Calculated properties

compound; symmetry; system; method; remark; result; experiment
Bi2Te2Se; -; sheet, +0.75% biaxial strain in its plane; DFT-LDA; -; "directionally averaged hole effective mass (harmonic mean) 0.527 m₀; elastic strain energy 0.631 meV per atom; mean in-plane stress (σxx + σyy)/2 (negative in compression) 0.594 N/m"; -
6H-SiC; P63mc; +1% uniaxial strain along [11-20], other dimensions held; GGA-PBE; -; "directionally averaged hole effective mass (harmonic mean) 0.621 m₀; elastic strain energy 1.541 meV per atom; uniaxial normal stress (compression negative) 4.731 GPa"; unstrained SiC (6H, P63mc): hole mass = 1 m_e
Al3YO6; R3; -; GGA-PBEsol; doubtful; directionally averaged hole effective mass (harmonic mean) 1.033 m₀; -
monoclinic NaOH; P21/m; under biaxial strain of +1% in the (001) plane; GGA-PBE; doubtful; directionally averaged hole effective mass (harmonic mean) 1.417 m₀; -
ordered Ge0.0625Si0.9375; Amm2; under biaxial strain of +1.5% in the (010) plane; GFN1-xTB (tight binding); -; "directionally averaged hole effective mass (harmonic mean) 0.303 m₀; elastic strain energy 5.054 meV per atom; average in-plane stress (tensile positive) 2.394 GPa"; -
ordered Hf0.75Zr0.25S1.25Se0.75; Pm; +4.5% uniaxial strain parallel to [100]; DFT-LDA; -; "directionally averaged hole effective mass (harmonic mean) 0.271 m₀; elastic strain energy 17.58 meV per atom; uniaxial normal stress (compression negative) 5.741 GPa"; -
ordered CdS0.6Se0.4; R3m; +3% (0001) biaxial strain, out-of-plane dimension fixed; GGA-PBEsol; -; "directionally averaged hole effective mass (harmonic mean) 0.213 m₀; elastic strain energy 16.59 meV per atom; average in-plane stress (tensile positive) 3.453 GPa"; -
SnGeO2; P4/nmm; +0.8% biaxial strain in the (001) plane; r2SCAN+rVV10; doubtful; directionally averaged hole effective mass (harmonic mean) 0.848 m₀; -
HfF2I2; Cmmm; pressurized to 1 GPa; vdW-DF-C09; -; directionally averaged hole effective mass (harmonic mean) 0.645 m₀; -
Ta2O5; Pmm2; under biaxial strain of -2% in the (001) plane; r2SCAN+rVV10; -; directionally averaged hole effective mass (harmonic mean) 1.873 m₀; -
ordered Ta0.75Nb0.25NO; Cm; under biaxial strain of +3% in the (001) plane; GGA-PBEsol; -; "directionally averaged hole effective mass (harmonic mean) 1.934 m₀; elastic strain energy 33.28 meV per atom; average in-plane stress (tensile positive) 12.87 GPa"; -
ordered In0.5Al0.5N; P3m1; lattice fixed to that of InGaN2; GGA-PBEsol; -; directionally averaged hole effective mass (harmonic mean) 0.364 m₀; -
Sc2GaAl2N5; R-3m; -; DFT-LDA; -; directionally averaged hole effective mass (harmonic mean) 0.629 m₀; -
ordered W0.25Mo0.75S0.75Te1.25; Cm; applied [010]–[001] shear of +1.2%; optB88-vdW; -; directionally averaged hole effective mass (harmonic mean) 1.960 m₀; -
BeCd2HgTe4; Pmm2; -; GGA-PBEsol; -; "directionally averaged hole effective mass (harmonic mean) 0.153 m₀; isotropic shear modulus μ (Hill approximation) 17.51 GPa; isotropic Young's modulus in the Voigt–Reuss–Hill (VRH) scheme 46.45 GPa"; -
VNbTa2O10; Pm; under biaxial strain of -2.4% in the (001) plane; GGA-PBE; -; "directionally averaged hole effective mass (harmonic mean) 2.793 m₀; elastic strain energy 13.19 meV per atom; average in-plane stress (tensile positive) -6.635 GPa"; -
ordered AlAs0.25Sb0.75; I-42m; +2.4% (001) biaxial strain, out-of-plane dimension fixed; GGA-PBEsol; -; "directionally averaged hole effective mass (harmonic mean) 0.152 m₀; elastic strain energy 12.01 meV per atom; average in-plane stress (tensile positive) 2.802 GPa"; -
LiNbO3-type ZnGeO3; R3c; under biaxial strain of +1% in the (0001) plane; PBE+D3; -; "directionally averaged hole effective mass (harmonic mean) 3.219 m₀; elastic strain energy 2.606 meV per atom; average in-plane stress (tensile positive) 4.125 GPa"; -
InBN2; R3m; -; GGA-PBE; -; directionally averaged hole effective mass (harmonic mean) 0.306 m₀; -
ScY3O6; P3m1; -; r2SCAN meta-GGA; -; directionally averaged hole effective mass (harmonic mean) 1.044 m₀; -
Cd3Na2Te4; P-43m; -; optB88-vdW; -; directionally averaged hole effective mass (harmonic mean) 0.241 m₀; -
Al5GaSb6; P3m1; -; GGA-PBEsol; -; directionally averaged hole effective mass (harmonic mean) 0.118 m₀; -
MnO2; P42nm; -; GGA-PBEsol; -; "directionally averaged hole effective mass (harmonic mean) 1.974 m₀; highest spin magnetic moment among all atomic sites 2.468 Bohr magnetons"; MnO2 (P42/mnm): ordered moment = 2.34 μB (for Mn)
ordered In0.5Ga0.5S; -; ultrathin sheet; r2SCAN+rVV10; doubtful; directionally averaged hole effective mass (harmonic mean) 3.735 m₀; -
NbScO4; P-4m2; lattice fixed to that of YNbO4; rSCAN; doubtful; directionally averaged hole effective mass (harmonic mean) 1.692 m₀; -
Zn2CaS2Se; P3m1; -; PBEsol+D3(BJ); -; directionally averaged hole effective mass (harmonic mean) 0.457 m₀; -
AlBiLaScO6; R3; -; DFT-LDA; -; directionally averaged hole effective mass (harmonic mean) 3.394 m₀; -
Hf2N2O; C2/c; -; rSCAN; doubtful; directionally averaged hole effective mass (harmonic mean) 0.752 m₀; -
ordered Hf0.8Zr0.2S0.4Se1.6; P3m1; -; r2SCAN+D3(BJ); -; directionally averaged hole effective mass (harmonic mean) 0.295 m₀; -
ordered Si0.5Ge0.5; P-3m1; -3% uniaxial strain parallel to [0001]; GGA-PBEsol; doubtful: the gap is so narrow that the bands may be inverted; directionally averaged hole effective mass (harmonic mean) 0.263 m₀; -
WO2Br2; Pmma; +1% uniaxial strain along [100], other dimensions held; rev-vdW-DF2; -; "directionally averaged hole effective mass (harmonic mean) 1.173 m₀; elastic strain energy 1.663 meV per atom; uniaxial normal stress (compression negative) 2.293 GPa"; -
K3TeF; Pm-3m; under biaxial strain of -2.4% in the (001) plane; GGA-PBE; -; directionally averaged hole effective mass (harmonic mean) 0.645 m₀; -